Calculated properties

Within GGA-PBEsol, tetragonal Cs2CuAuI6 (100) in I4/mmm (4.0 Å thick) (remark: doubtful: the gap is so narrow that the bands may be crossed or inverted) is found to have a calculated band-gap energy of 0.1 eV.
Within r2SCAN+SOC, orthorhombic Ti3Ge (100) in Cmcm (9.0 Å thick) (remark: doubtful: it includes the strain energy of another functional's geometry) is found to have a surface energy per unit area of 2.4 J m-2.
Within GGA-PBEsol, tetragonal CoPdNi2 (110) in P4/mmm (7.3 Å thick) is found to have a magnetic moment of 0.9 μ_B/atom.
Within r²SCAN, monoclinic Ta4Nb2C5 (110) in C2/m (4.5 Å thick) is found to have a surface energy per unit area of 3.0 J m-2.
Within HISS, a molybdenum-on-niobium substitution (Mo_{Nb}) in trigonal NbGe2 in P3_212 (site fraction 1/9) is found to have an average DOS within approximately ±0.4 eV of the Fermi level of 0.252 states/eV per atom.
tetragonal V8Cr in I4/mmm was studied in SevenNet-l3i5 (machine-learned potential), where its Voigt–Reuss–Hill shear modulus equals 49.79 GPa, its modulus of elasticity (Hill average) equals 137.2 GPa, its second-order elastic constant C11 equals 272.2 GPa, its second-order elastic constant C12 equals 142.5 GPa, its second-order elastic constant C13 equals 143.3 GPa and its second-order elastic constant C33 equals 285.9 GPa.
Within MACE-MPA-0 (machine-learned potential), tetragonal RuIrCuAl in P4mm (remark: without LO-TO splitting) is found to have a maximum zone-center phonon frequency (no LO-TO splitting) of 250 1/cm.
The (110) surface of Ba2Mg3Pt2 in C2/m (12.0 Å film) was studied in r²SCAN, where its average DOS within approximately ±0.2 eV of the Fermi level equals 0.466 states/eV per atom.
tetragonal FeRhPd (110) in P4/nmm (3.8 Å thick) was studied in BLYP (remark: doubtful: it includes the strain energy of another functional's geometry), where its surface energy per unit area equals 1.4 J m-2.
orthorhombic Sc4CSe2S in Cmmm was studied in SG4, where its atomic volume equals 17 Å^3/atom.
Within HSE06, Y2RhSi2 in C2/m is found to have a calculated band-gap energy of 0.0 eV.
Within r2SCAN+SOC, the neutral tantalum vacancy (V_{Ta}) in tetragonal TaW4Ir5 in P4/mmm (40-atom supercell, referenced to the pure elements) (remark: doubtful) is found to have an E_f of 3.0 eV.
A neutral Pb-on-S antisite in MgPb2S2Se in P-3m1 (24-atom cell) was studied in HLE17, where its net magnetic moment of the simulation cell (spin only) equals 1.995 μ_B and its maximum spin magnetic moment on a single atom equals 0.496 μ_B.
Within LDA, cubic Mg2Ge (111) (11.0 Å thick) (remark: doubtful: it includes the strain energy of another functional's geometry) is found to have a surface energy per unit area of 0.7 J m-2.
Within r²SCAN, orthorhombic Ca3Zn9In2Ga in Fmm2 is found to have a mean separation ⟨d⟩ between indium and its 5 closest neighbors of 2.682 Å.
A (11-20) slab of Pt2Ag (t_film ≈ 12 Å, surface ∥ parent {110}_cubic, outermost Ag → Cu) was studied in HSE06, where its vacuum work function equals 5.0 eV.
Within GGA-PBEsol, a platinum-on-iridium substitution (Pt_{Ir}) in monoclinic IrAg2Zn5 in C2/m (site fraction 1/4) is found to have a substitution energy E_sub of -0.6 eV.
Within GGA-PBEsol, Ba5SrZrO8 in Immm (remark: doubtful: two programs disagree under PBEsol) is found to have a formation energy from the elements of -2.9 eV atom⁻¹.
La4Ag3Cu in P4/mmm was studied in EV93, where its average DOS within approximately ±0.4 eV of the Fermi level equals 1.114 states/eV per atom.
The neutral fluorine interstitial (F_{i}) in trigonal NaFeAlH6 in P312 (calculated in a cell of 72 atoms) was studied in WC (remark: doubtful: the cell's symmetry or starting geometry may have kept it from a lower structure), where its maximum spin magnetic moment on a single atom equals 0.165 μ_B.
A platinum-on-silicon substitution (Pt_{Si}) in B2 RuSi (site fraction 1/16) was studied in HSE06 (remark: doubtful), where its substitution energy E_sub equals 2.7 eV.
Within WC, monoclinic AlNbO4 (010) in C2/c (10.1 Å thick) is found to have a calculated band-gap energy of 2.8 eV.
Within r²SCAN, trigonal MgTa3Fe8 in P3m1 is found to have an average DOS within approximately ±0.4 eV of the Fermi level of 0.715 states/eV per atom, a spin polarization around the Fermi energy of 4.15 % and a maximum spin magnetic moment on a single atom of 2.212 μ_B.
Within GGA-PBEsol, orthorhombic Ag2SnTiS4 (010) in Pmn2_1 (13.1 Å thick) is found to have an electron affinity of 4.5 eV.
Within HSE06, trigonal NpH3 in P-3m1 is found to have an average DOS within approximately ±0.4 eV of the Fermi level of 0.184 states/eV per atom and a maximum spin magnetic moment on a single atom of 2.801 μ_B.
Within r2SCAN+D3(BJ), TiCl2 in R3m is found to have a unit cell dimension a of 3.246 Å, a lattice constant c of 18.70 Å, a density of 3.466 g/cm^3, a mean nearest-neighbour (NN) spacing of 2.450 Å and an average spacing between neighboring layers of 6.234 Å. As measured, TiCl2 (P-3m1) has a density of 3.13 g/cm³ (298 K, printed as relative density).
The (010) surface of CrAl in Pnma (4.1 Å film) was studied in PBEsol+DMFT, where its highest long-lived on-site d-electron moment in the paramagnetic (PM) phase equals 1.252 μ_B, its highest instantaneous on-site magnetic moment of the d electrons equals 2.438 μ_B and its quasiparticle mass renormalization equals 2.009.
BiTaO4 in P-1 was studied in vdW-DF-cx, where its calculated largest energy gap near the Fermi level equals 2.894 eV and its calculated ε(lowest unoccupied) − ε(highest occupied) equals 2.894 eV. In the lab, it shows a band gap of 2.77 eV (powder, UV-visible diffuse reflectance).
Within r²SCAN, hexagonal Mg3La3PdIn2 (10-10) in P-62m (19.8 Å thick) is found to have a mean nearest-neighbour (NN) spacing of 3.000 Å, a slab thickness between the outermost nuclei of 18.43 Å and a smallest interatomic separation of 2.911 Å.
monoclinic Ir2NiGe4 (110) in C2/m (10.1 Å thick) was studied in r2SCAN+rVV10, where its calculated band-gap energy equals 0.0 eV.
The neutral bromine vacancy (V_{Br}) (5-fold site) in orthorhombic Na2SnBr4 in Cmmm (calculated in a cell of 28 atoms) was studied in GGA-PBEsol, where its net magnetic moment of the simulation cell (spin only) equals 1 μ_B and its maximum spin magnetic moment on a single atom equals 0.329 μ_B.
Hf2CuAuZn8 in Immm was studied in GGA-PBEsol, where its atomic volume equals 15 Å^3/atom.